PBEsol gives Ti₄Si₃Ge [P2/m] a near-Fermi-level density of states (DOS, window half-width ≈ 0.2 eV) of 0.538 states/eV per atom.
PBEsol gives Ru₃Co [P-6m2] (+1% (0001) biaxial strain) a calculated bandgap of 0.00 eV.
PBE predicts that SiGe [Pm] has a calculated bandgap of 0.30 eV. When Si0.5Ge0.5 (alloy, amorphous) is measured, the optical gap is 1.43 eV (film, hydrogenated a-Si,Ge:H, about 50 at.% Ge, magnetron sputtered, Tauc plot).
r2SCAN predicts that alpha-mercuric sulfide has a me* of 0.56 m₀. When HgS (sphalerite, F-43m) is measured, the electron mass is 0.045 m_e.
PBE predicts that Sm₂Co₁₄Ga₃B₂ [C2/m] has a heat of formation of -0.15 eV atom⁻¹.
PBE+U predicts that CdMnO₂ [C2/m] (uniaxial strain ε = +1.6% along [100]) has a largest atomic spin magnetic moment of 4.516 μ_B.
PBEsol gives NaPb [Pm-3m] a heat of formation of -0.12 eV atom⁻¹. Measurements on NaPb (I41/acd) find a formation enthalpy of -11 kcal/mol (298 K).
LDA predicts that Ba2TiVS6 [P-3m1] (-0.75% biaxial strain in the (11-20) plane) has an E(ε) − E(0) of 1.032 meV per atom and an average in-plane stress (tensile positive) of -1.037 GPa.
PBE predicts that Zr₂Ta₂Si₃Ge [Pm] has a near-Fermi-level density of states (DOS, window half-width ≈ 0.2 eV) of 0.450 states/eV per atom.
SevenNet-0 (machine-learned potential) gives Pd2LiBi [P4/mmm] (P4/mmm order with 33% unlike pairs) a V/N of 18.0 Å3/atom.
PBEsol predicts that ScZn₂ [I4/mmm] has a heat of formation of -0.26 eV atom⁻¹.
mBJ predicts that Lu2CH2 [I-4m2] has a calculated lowest direct bandgap of 2.299 eV.
r2SCAN predicts that cubic rubidium lead tribromide [Pm-3m] has a harmonic mean of the directional hole effective masses of 0.174 m₀.
vdW-DF-cx gives AgSbCl₄ [C2/m] (+1% (100) biaxial strain) a V/N of 27.2 Å3/atom.
r2SCAN gives titanium orthosilicate (TiSiO₄) [F-43m] (remark: doubtful) a harmonic mean of the directional hole effective masses of 1.649 m₀.
HSE06@PBE gives CaSnCl₄ [P4/nmm] (P = 1 GPa) a calculated lowest direct bandgap of 4.188 eV.
WC predicts that Sn4S3Se [R-3m] (at 1.5 GPa) has a V/N of 24.3 Å3/atom.
CHGNet 0.3.0+D3(BJ) (machine-learned potential) predicts that scandium niobate (ScNbO₄) [Cmmm] (shear strain of +4.5% between the [001] and [100] directions) has an E(ε) − E(0) of 6.628 meV per atom and a τ of 4.048 GPa.
r2SCAN gives Pb₂HfTiO₆ [Fm-3m] (uniaxial strain ε = +2.4% along [110]) an E(ε) − E(0) of 4.247 meV per atom and an axial stress under uniaxial loading (tensile positive) of 4.610 GPa.
PET-MAD-S 1.6 (machine-learned potential) gives strontium disilicide (SrSi₂) [P4₃32] a heat of formation of -0.42 eV atom⁻¹. When SrSi2 (I41/amd) is measured, the formation enthalpy is -120.9 kJ/mol (298 K, Knudsen effusion mass spectrometry and weight loss).
r2SCAN predicts that SbB2N3 [Cmc21] has a near-Fermi-level density of states (DOS, window half-width ≈ 0.4 eV) of 0.172 states/eV per atom.
PBEsol predicts that FeCo2Ni [P4/mmm] (+3.6% biaxial strain in the (001) plane) has a calculated bandgap of 0.00 eV.
PBEsol predicts that Y₂PF₃ [Cmmm] has an elastic-constant Debye temperature TD of 326.0 K.
PBEsol predicts that rutile titania [P4₂/mnm] (remark: without LO-TO splitting) has a highest-frequency Γ mode without LO–TO splitting of 794 cm-1. Experiment gives it a highest zone-centre phonon of 828 cm⁻¹ (300 K, polarised Raman).